Calculated properties

Compound	Space group	System	Theory	Remark	Result	expt.
(11-20) MgZnO2 surface	R-3m	6.0 Å thin film	DFT-PBEsol	-	ionisation energy 4.91 eV	-
(11-20) Nb2CN surface	P3m1	8.1 Å thin film	PET-OMat-S (machine-learned potential)	-	surface energy γ 1.43 J m-2	-
rhombohedral antimony	R-3m	-	DFT-PBEsol	-	lattice constant a 4.324 Å; c 11.04 Å; density ρ 6.784 g/cm^3; average nearest-neighbor distance ⟨dNN⟩ 2.933 Å; shortest interatomic contact 2.933 Å	a = 4.3, c = 11.252 Å (A7, alpha-arsenic type), density 6.7 g/cm³ (antimony, A7 (arsenic type))
Ti2InC	P63/mmc	-	DFT-PBEsol	-	volume per atom 14.7 Å³ per atom	-
Ca2GaSn	Amm2	-	DFT-PBEsol	-	E_f -0.62 eV/atom	-
NbWSi4	Cmmm	-	DFT-PBE	doubtful: it includes the strain energy of another functional's geometry	E_f -0.40 eV/atom	-
potassium hexachlorotellurate (K2TeCl6)	Fm-3m	-	DFT-PBE	-	average electronic part of the relative permittivity 3.180	-
Hf2S2SeTe	P3m1	Sc substituting for Hf (3-fold site), 12.5% Sc	rVV10	doubtful: the average over energy may be far from the value at the Fermi level itself, and can even change the other way	density of states within about 0.4 eV of the Fermi energy 0.144 states/eV per atom	-
TiCuAl4	I-4m2	Pd substituting for Cu, 1 in 4	DFT-PBE	-	lattice constant a 3.942 Å; c 23.55 Å; average bond length at the dopant site (12 nearest neighbors) 2.796 Å; change in average atomic volume 0.477 %	-
GaAlN2	P3m1	(11-20) surface, 4.8 Å film	PBE0@PBE	-	calculated smallest direct gap 3.472 eV	-
SnSSe	P-3m1	2D slab, 1L	PBE+D3(BJ)	-	average nearest-neighbor distance ⟨dNN⟩ 2.641 Å; distance between the outermost atomic planes 3.085 Å; lattice constant a 3.745 Å	-
AlBAs2	I212121	neutral vacant Al site (VAl) (site 2 of 2), 32-atom cell, μi = μi(pure element)	DFT-r2SCAN	-	ΔEf 2.72 eV	-
YScInN3	-	(010) film, about 7 Å thick (on the ordered crystal's own axes)	WC	-	EA 2.68 eV	-
MoSiC2	P-4m2	-	PET-OMAD-S (machine-learned potential)	-	B0 215 GPa	-
SiO2	Cc	-	HSE06@PBE	-	calculated smallest direct gap 7.360 eV	SiO2 (P42/mnm): optical gap 8.75 eV (single crystal, 290 K, optical absorption threshold)
(0001) hcp nickel surface	P63/mmc	6.0 Å thin film	DFT-PBEsol	-	net spin moment 0.65 μ_B/atom	-
titania (TiO2)	Pnma	(010)-oriented surface, 3.8 Å thin film	DFT (LDA)	-	calculated smallest direct gap 3.456 eV	bulk TiO2 (anatase, I41/amd): smallest direct gap 3.5 eV
(110) LiRh2As surface	Fm-3m	4.1 Å thin film	r2SCAN+rVV10	doubtful: it includes the strain energy of another functional's geometry	surface energy γ 1.39 J m-2	-
(100) monoclinic GaAlO3 surface	-	11.5 Å thin film	DFT (LDA)	-	average nearest-neighbor distance ⟨dNN⟩ 1.829 Å; slab thickness between the outermost nuclei 9.757 Å; shortest interatomic contact 1.798 Å	-
tellurium (Te)	C2	with +1.5% equibiaxial strain applied parallel to (11-20)	PBE+D3(BJ)	-	lattice constant a 7.569 Å; b-axis length 4.276 Å; c 6.050 Å	-
Si3GeSn2	P3m1	-	DFT-PBE	-	volume per atom 25.9 Å³ per atom	-
(111) NaPb3 surface	Pm-3m	8.4 Å thin film	revPBE+D3(BJ)	doubtful: it includes the strain energy of another functional's geometry	surface energy γ 0.69 J m-2	-
HfSSe	Cm	S-site N (NS) (site 1 of 3), doped with 16.7% nitrogen	PBE+D3(BJ)	-	lattice constant a 13.15 Å; b-axis length 3.618 Å; c 8.777 Å; average bond length at the dopant site (3 nearest neighbors) 2.045 Å; change in average atomic volume -2.901 %	-
calcium (Ca)	-	film, in (110) orientation,, ca. 10 Å thick, outermost calcium exchanged for strontium	DFT-PBEsol	-	average nearest-neighbor distance ⟨dNN⟩ 3.807 Å; distance between the outermost atomic planes 8.092 Å; dNN between a substituted site and the rest of the film 3.973 Å	-
LiInO2	I41/amd	(001) surface, 9.5 Å film	HSE06@PBE	-	calculated smallest direct gap 3.061 eV	-
W3GeSi5	Cm	neutral C interstitial (C_i), 27-atom cell, μi = μi(pure element)	DFT-PBE	-	ΔEf 4.04 eV	-
AuGaTe2	R3m	-	MACE-MPA-0 (machine-learned potential)	without LO-TO splitting	top zone-centre optical mode 197 cm-1	-
rutile vanadium dioxide	P42/mnm	-	DFT-PBEsol	-	density of states within about 0.4 eV of the Fermi energy 0.536 states/eV per atom; spin polarization near EF 71.50 %; largest on-site spin moment 0.802 μB	-
Be1 La3 P1 S4	P$\bar{4}$3m	silver at the beryllium position, 1-in-4 replacement	PET-OMat-S (machine-learned potential)	-	substitution energy 2.32 eV	-
Al4Se3S	P3m1	neutral vacant Al site (VAl) (site 3 of 4), 32-atom supercell	PBE+D3(BJ)	-	average outward displacement of the defect's nearest neighbors -0.668 Å; largest atomic shift in the host crystal 1.224 Å	-
WMo	P21/m	-	PET-OMAD-S (machine-learned potential)	-	volume per atom 15.5 Å³ per atom	-
In2SeS	Cm	2D slab, 2 monolayers	revPBE+D3(BJ)	doubtful	EA 4.28 eV	-